Simulation summary

We ran r2SCAN on NaLiCuPS$_4$ (I$\bar{4}$, tetragonal) (+1.6% equibiaxial strain in (001)) and found that its atomic volume is 19.6 A^3/atom.
When AgAuS$_2$ (C2/m, monoclinic) (ε_[100] = +1%, uniaxial) is calculated with rVV10, the atomic volume is 21.5 A^3/atom.
When wolframite-type GaTaO4 (P2/c) is calculated with MACE-MPA-0 (machine-learned potential), the atomic volume is 11.0 A^3/atom.
When K$_2$PtS$_2$ (Immm, orthorhombic) is calculated with rev-vdW-DF2, the atomic volume is 24.0 A^3/atom. When it is measured, the volume is 23.82 Å³/atom (diffraction).
We ran WC on MgScNO (P4/mmm, tetragonal) (ε_[001] = -2.4%, uniaxial) and found that its atomic volume is 10.5 A^3/atom.
We ran PBEsol+D3(BJ) on MgZn$_3$S$_4$ (Pm, monoclinic) and found that its atomic volume is 19.9 A^3/atom.
We ran PET-OMAD-S (machine-learned potential) on Cd$_3$S$_2$Te (Imm2, orthorhombic) and found that its atomic volume is 27.6 A^3/atom.
When InGaAlBSb$_4$ (I$\bar{4}$, tetragonal) is calculated with PET-OMAD-S (machine-learned potential), the atomic volume is 26.9 A^3/atom.
We ran HSE06+D3(BJ) on NbO2 (Cm) and found that its atomic volume is 11.8 A^3/atom. In experiments on NbO2 (I41/a), the volume is 11.59 Å³/atom (diffraction).
When MgCd$_3$S$_2$Se$_2$ (R3m, rhombohedral) is calculated with r2SCAN, the atomic volume is 26.4 A^3/atom.
When cubic aluminum phosphide is calculated with GFN1-xTB (tight binding), the atomic volume is 21.5 A^3/atom.
We ran r2SCAN+D3(BJ) on AgZnPO$_4$ (silver zinc phosphate) (I$\bar{4}$, tetragonal) and found that its atomic volume is 14.0 A^3/atom. As measured, AgZnPO4 (P21/c) has a volume of 14.08 Å³/atom (296 K, diffraction).
When Ca$_2$RuIrGaSi (Pmm2, orthorhombic) is calculated with r2SCAN, the atomic volume is 20.6 A^3/atom.
When MgYZn$_2$Pb (I$\bar{4}$m2, tetragonal) is calculated with OFR2, the atomic volume is 21.0 A^3/atom.
We ran PET-OMat-S (machine-learned potential) on Cs$_2$H$_2$FCl$_3$ (Fmm2, orthorhombic) (ε_[100] = -2.4%, uniaxial) and found that its atomic volume is 29.1 A^3/atom.
We ran HSE06 on TaNb2Cr2Mo (Cmmm) (+1.2% biaxial strain in the (010) plane) and found that its atomic volume is 15.5 A^3/atom.